With PET-MAD-S 1.6 (machine-learned potential), we obtain for Ge3 Pt4 Si1 (Pm) (+1% biaxial strain in the (001) plane) a volume of 16.3 Å³/atom.
When unstrained Li3VO4 (Pmn21) is measured, the optical gap is 3.87 eV (single crystal, UV-visible transmission edge). With B3LYP, we obtain for γ-Li3VO4 (-1.5% uniaxial strain along [001]) a calculated band gap of 5.79 eV.
With r²SCAN, we obtain for Hf1 O8 Zr3 (Amm2) a density of 7.160 g/cm³, a mean distance to the nearest neighbour of 2.068 Å, a lattice constant a of 3.594 Å, a lattice constant b of 7.183 Å, a lattice constant c of 10.43 Å and a mean distance from the Hf site to its 4 nearest neighbours of 2.057 Å.
With SevenNet-0 (machine-learned potential), we obtain for Al8 Cu3 Ir1 (C2) a bulk modulus of 95 GPa.
Calculations on As1 Te1 (Fm-3m) (+0.5% biaxial strain in the (111) plane) with GGA-PBEsol yield a volume of 24.9 Å³/atom.
Calculations on zinc-blende ZnS (F-43m) (+2% biaxial strain in the (001) plane, other dimensions held) with GGA-PBE yield an energy relative to the unstrained cell of 7.471 meV/atom and a mean in-plane stress, positive in tension of 2.834 GPa.
With GGA-PBE, we obtain for Fe2 Mn1 Pt1 (Pmm2) (+3% biaxial strain in the (100) plane, other dimensions held) a mean distance to the nearest neighbour of 2.604 Å, a shortest distance from Fe to its first shell of neighbours of 2.538 Å and a longest distance from Fe to its first shell of neighbours of 3.143 Å.
Calculations on Nb1 Si4 Ti1 (C2/m) (+1.5% biaxial strain in the (001) plane, other dimensions held) with rSCAN yield a density of states within about 0.4 eV of the Fermi level of 0.394 states/eV per atom.
With PET-OMat-S (machine-learned potential), we obtain for Cr1 Mo1 N4 W2 (Cm) (+0.75% biaxial strain in the (100) plane) a volume of 9.8 Å³/atom.
Calculations on RbTl2Bi (Fm-3m) (-0.8% biaxial strain in the (001) plane) with PW91 yield a density of states within about 0.2 eV of the Fermi level of 0.185 states/eV per atom and a mean Fermi velocity of 5.710 10⁵ m/s.
With r2SCAN+D3(BJ), we obtain for Mo1 S3 Se1 W1 (Pm) a formation energy of -0.95 eV/atom.
Calculations on Br3 Cs1 Ti1 (P6_3/mmc) with HSEsol yield a largest spin moment on one atom of 0.796 μB.
Calculations on As1 Ga3 In1 N3 (P3m1) (-1.2% uniaxial strain along [0001]) with MS2 yield a calculated band gap of 0.00 eV.
With GGA-PBEsol, we obtain for C1 Ge1 Sn2 (P-4m2) (at 6 GPa) a volume of 20.3 Å³/atom.
With GGA-PBE, we obtain for a free-standing 2D crystal of Ni1 S4 Ta2 (on the lattice of LiTa2S4) a work function of 5.66 eV.
With GGA-PBEsol, we obtain for Cu2 Ga1 In1 O4 (P-3m1) (+2% uniaxial strain along [0001]) a mean transverse strain of -0.756 %.
Calculations on Ga1 In1 S1 Se1 (R3m) with PBE+D3(BJ) yield a hole mass (harmonic mean over directions) of 0.246 m_e, a shear modulus (Hill average) of 18.35 GPa, a Young's modulus (Hill average) of 45.85 GPa, an elastic constant C11 of 83.57 GPa and an elastic constant C12 of 23.85 GPa.
Calculations on PbGeO2 (P4mm) with rev-vdW-DF2 (remark: without LO-TO splitting) yield a highest zone-center phonon of 429 cm-1.
With GGA-PBEsol, we obtain for MgCd2 (C2/m) (+2% biaxial strain in the (001) plane) a longest distance from Cd to its first shell of neighbours of 3.182 Å and a strain normal to the (001) plane of -1.634 %.
Calculations on orthorhombic PdS2 (Pbca) with rev-vdW-DF2 (remark: doubtful: it relaxed to a cell whose proportions differ from the given one's by over 8%) yield a density of states within about 0.4 eV of the Fermi level of 0.322 states/eV per atom.
Calculations on Hf1 N4 Nb2 Zr1 (Pmm2) with PET-MAD-S 1.6 (machine-learned potential) yield a lowest optical phonon at the zone centre (negative if imaginary) of 151.2 cm⁻¹.
With GGA-PBEsol, we obtain for VPtSi (F-43m) (on the lattice of VRuSi) a bulk modulus of 236 GPa.
With r²SCAN, we obtain for N2 Nb1 Ta1 (Amm2) (-0.5% uniaxial strain along [100]) a volume of 10.6 Å³/atom.
With GGA-PBEsol, we obtain for Ge5 N8 Si1 (Pm) a volume of 12.0 Å³/atom.
With Stillinger-Weber (force field), we obtain for Cd4 S1 Se2 Te1 (Pmm2) a volume of 28.4 Å³/atom.
Calculations on Bi1 In1 O2 Te1 (I4mm) (on the lattice of BiInO2Se) with HSE yield a calculated band gap of 0.00 eV.
Calculations on Ag1 Au1 La2 Sb4 (P-4m2) with revPBE yield a density of states within about 0.2 eV of the Fermi level of 0.314 states/eV per atom.
Calculations on a sheet of Ti3SeS5 (on the lattice of Hf3SeS5) with GGA-PBEsol yield a mean distance to the nearest neighbour of 2.462 Å, a height between the outermost atoms of 2.801 Å and a mean distance from the Ti site to its 6 nearest neighbours of 2.477 Å.
With SevenNet-0 (machine-learned potential), we obtain for In4P3As (R-3m) a volume of 21.7 Å³/atom.
With LDA, we obtain for Cd1 Hg4 S5 (I-4m2) a volume of 24.7 Å³/atom.
Calculations on Ga2TeSe (P-6m2) (at 3 GPa) with rVV10 (remark: without LO-TO splitting) yield a highest zone-center phonon of 292 cm-1.
With PET-OMat-S (machine-learned potential), we obtain for Al1 Mn1 Ni1 (P6_3/mmc) (+2% uniaxial strain along [1-100]) an energy relative to the unstrained cell of 3.132 meV/atom and a uniaxial stress, positive in tension of 3.927 GPa.